Simulation summary

We ran PBEsol, harmonic, on the crystal relaxed again in that on olivine-type lithium nickel phosphate and found that its maximum phonon frequency at Γ with the non-analytical term correction is 1121 cm-1.
When skutterudite iridium triantimonide is calculated with SCAN, the longitudinal sound velocity is 4.71 km s⁻¹, the shear sound velocity is 2.74 km s⁻¹ and the ΘD is 309 K. As measured, IrSb3 (Im-3) has a longitudinal speed of sound of 4675 m/s (skutterudite, 298 K, ultrasonic), a transverse speed of sound of 2.717 km/s (skutterudite, 298 K, ultrasonic) and a Debye temperature of 303 K (skutterudite).
When tetragonal TlS (I4/mcm) is calculated with optB86b-vdW, the cell volume per atom is 26.1 Å^3/atom. When TlS (I4/mcm) is measured, the volume is 25.76 Å³/atom (diffraction).
We ran MS2 on Ti5Si3 (P63/mcm) and found that its formation energy from the elements is -0.74 eV/atom. Experiment gives it a formation enthalpy of -138.5 kcal/mol, or -0.7507 eV/atom (298 K).
We ran DFT (PBEsol) on Bi4Ce3Pd3 (I-43d, no. 220) and found that its local spin moment on Ce is 0.00 μB.
When Heusler MnRu2Si (Fm-3m, no. 225) is calculated with BEEF-vdW, the local spin moment on Mn is 3.04 μB.
When alpha-antimony trioxide is calculated with vdW-DF2, the lattice parameter a is 11.690 Å. When it is measured, a = 11.162 Å (cubic).
When D022 niobium trialuminide is calculated with optB86b-vdW, the cell volume per atom is 15.9 Å^3/atom.
We ran r2SCANh on Au2Hf (I4/mmm, no. 139) and found that its formation energy from the elements is -0.60 eV/atom.
We ran revPBE on osmium tetroxide (OsO4) (C2/c, no. 15) (remark: it relaxed far from the starting structure) and found that its lattice parameter a is 9.785 Å, its lattice constant b is 6.559 Å, its unit-cell edge length c is 14.432 Å and its beta is 128.85 °.
We ran r2SCAN+rVV10 on antifluorite lithium selenide and found that its atomization energy per atom is 3.40 eV/atom. When it is measured, the cohesive energy is 224 kcal/mol (298 K).
When Pb3Sc5 (P6_3/mcm, no. 193) is calculated with r2SCANh, the net spin moment is 0.00 μB/atom.
We ran r2SCAN meta-GGA on MnBr2 (P-3m1) and found that its local spin moment on Mn is 4.52 μB. As measured, it has an ordered moment of 5 μB (CdI2 type, for Mn).
When marcasite iron ditelluride is calculated with r2SCAN, corrected for spin-orbit coupling, the theoretical bandgap energy is 0.41 eV. As measured, it has a band gap of 0.35 eV (electrical transport).
When olivine-type GeMg2Se4 is calculated with vdW-DF-cx, the cell volume per atom is 23.9 Å^3/atom.
When calcite-type cobalt carbonate is calculated with PBE+D3 (remark: D3 may have made this false), the G (polycrystalline average) is 54.4 GPa, the E (polycrystalline average) is 143 GPa, the ν_iso is 0.309, the C11 is 239 GPa, the C12 is 112 GPa and the C13 is 77.2 GPa.